VRuAs [F-43m]; MS-B86bl; volume: 15.9 Å³/atom
Hf3Zn2Ga [P-3m1]; DFT-LDA; energy of formation: -0.28 eV/atom
ordered Mg₀.₇₅Cd₀.₂₅S₀.₂₅Se₀.₂₅Te₀.₅ [Cm], at 3 GPa; GGA-PBEsol; lowest optical phonon at the zone centre (negative if imaginary): 43.80 cm⁻¹; mean electronic relative permittivity: 5.739; long-wavelength refractive index (mean over directions): 2.396
SnSi₅ [P3m1]; GGA-PBEsol (remark: without LO-TO splitting); top optical phonon: 483 cm-1
ordered Mo₀.₅W₀.₅Se₁.₅Te₀.₅ [P3m1]; DFT-LDA; energy of formation: -0.54 eV/atom
CrCuTe₄ [P2/m], +3% biaxial strain in the (100) plane; HSE; volume: 28.2 Å³/atom
La₂ZrTaGe₂ [Immm]; BEEF-vdW; density of states within about 0.2 eV of the Fermi level: 1.031 states/eV per atom
ferruccite (sodium fluoborate) [Cmcm], at 4.5 GPa; PBE0; computed band gap: 11.72 eV
TiNb₅ [Cmmm], at 5 GPa; r²SCAN; volume: 17.3 Å³/atom
Cu3Au-type VPt₃; GGA-PBEsol; volume: 14.5 Å³/atom; vs observed: volume 14.49 Å³/atom (diffraction)
CaSnTe₂ [R-3m]; DD-r2SCANH; computed smallest direct gap: 1.674 eV
Cu₂Al₇ [P-31m]; GGA-PBEsol (remark: doubtful); resistivity from phonons at 300 K (in the basal plane): 5.682 μΩ cm; electron-phonon coupling constant λ: 0.422
dilead trioxide [R-3]; r²SCAN (remark: doubtful: it relaxed to a cell whose proportions differ from the given one's by over 8%); energy of formation: -1.08 eV/atom; vs observed: Pb2O3 (P21/c): formation enthalpy -491.7 kJ/mol, or -1.019 eV/atom (298 K)
SrCuPF [P4/nmm]; GGA-PBEsol (remark: without LO-TO splitting); top optical phonon: 310 cm-1
Cs2TaSCl5 [I4mm]; PET-MAD-S 1.6+D3(BJ) (machine-learned potential); shear modulus (Hill average): 6.97 GPa; Young's modulus (Hill average): 18.03 GPa; elastic constant C11: 28.98 GPa; elastic constant C12: 4.57 GPa; elastic constant C13: 11.58 GPa; elastic constant C33: 18.46 GPa
Mg₂Pb₃S₅ [R-3m], -1% uniaxial strain along [1-100]; HSE; computed smallest direct gap: 1.402 eV; energy relative to the unstrained cell: 0.511 meV/atom; uniaxial stress, positive in tension: -0.717 GPa